Computed values

Q: What does HSE06 hybrid DFT give for ScBS3 [R-3]?
A: The calculated minimum direct band gap is 2.42 eV.

Q: What does r2SCAN meta-GGA give for H in an interstitial position in Mg<sub>11</sub>Sc<sub>4</sub>Si [P2<sub>1</sub>/m]?
A: The H binding energy (one added atom) is 1.09 eV, the relaxation volume of one H interstitial is 1.6 Å3 and the change in total magnetization of the cell upon insertion of one H atom is 1.08 Bohr magnetons.

Q: What does r2SCAN meta-GGA give for MgMo<sub>2</sub>O<sub>7</sub> (magnesium dimolybdate) [Pa-3]?
A: The bulk modulus B<sub>0</sub> is 30 GPa.

Task: estimate the DFT (PBEsol) result for a (010)-oriented surface of Y<sub>4</sub>CsGe<sub>5</sub> [Cmcm].
Answer: E<sub>surf</sub> 0.05 J m⁻²

Q: What does r2SCAN meta-GGA give for a (010)-oriented surface of PbZr [Cmcm]?
A: The E<sub>surf</sub> is 0.66 J m⁻².

Q: What does r2SCAN meta-GGA give for Zn<sub>2</sub>V<sub>2</sub>O<sub>7</sub> (zinc pyrovanadate) [P2<sub>1</sub>/c]?
A: The bulk modulus B<sub>0</sub> is 107 GPa.
In experiments on Zn2V2O7 (C2/c), the bulk modulus is 58 GPa (powder, synchrotron XRD under pressure).

Task: estimate the r²SCAN+rVV10 result for LiMgMnIn12Ga2As16 [Fmm2] (remark: the magnetic order is undecided).
Answer: maximum local moment m<sub>max</sub> 4.04 Bohr magnetons, magnetisation μ<sub>0M</sub> 0.06 T and magnitude of the spin polarisation P at the Fermi energy 50 %

Q: What does r²SCAN+rVV10 give for Bi<sub>3</sub>Ba<sub>7</sub>KTe<sub>3</sub> [R3]?
A: The theoretical density is 5.75 g cm⁻³, the E<sub>compound</sub> − E<sub>competing</sub> phases is 19 meV/atom and the cohesive energy is 3.79 eV atom⁻¹.

Task: estimate the r2SCAN meta-GGA result for a (20-1)-oriented surface of Rh<sub>2</sub>Sc<sub>5</sub> [C2/c].
Answer: E<sub>surf</sub> 1.41 J m⁻²

Task: estimate the HSEsol result for AgCsTe [Cmcm].
Answer: total magnetic moment per atom 0.00 Bohr magnetons per atom

Task: estimate the r2SCAN meta-GGA result for TaIn<sub>3</sub>Te<sub>4</sub> [I-43m].
Answer: total magnetic moment per atom 0.00 Bohr magnetons per atom

Task: estimate the r2SCAN meta-GGA result for a (11-1)-oriented surface of Nb<sub>3</sub>BiNa<sub>11</sub>KO<sub>16</sub> [P1].
Answer: E<sub>surf</sub> 0.48 J m⁻²

Q: What does r²SCAN+U give for orthorhombic terbium cobaltite?
A: The bulk modulus B<sub>0</sub> is 220 GPa.

Task: estimate the r2SCAN meta-GGA result for Zn<sub>23</sub>Zr<sub>6</sub>Si [Fm-3m].
Answer: V/N 15.4 Å³/atom

Task: estimate the HSE06+D3 result for Bi<sub>4</sub>CuNiMg<sub>2</sub>Sm<sub>2</sub> [R3m].
Answer: theoretical density 9.01 g cm⁻³ and E<sub>compound</sub> − E<sub>competing</sub> phases 26 meV/atom

Q: What does r2SCAN meta-GGA give for Fe<sub>10</sub>KGe<sub>4</sub>As [P4/m]?
A: The V/N is 15.2 Å³/atom.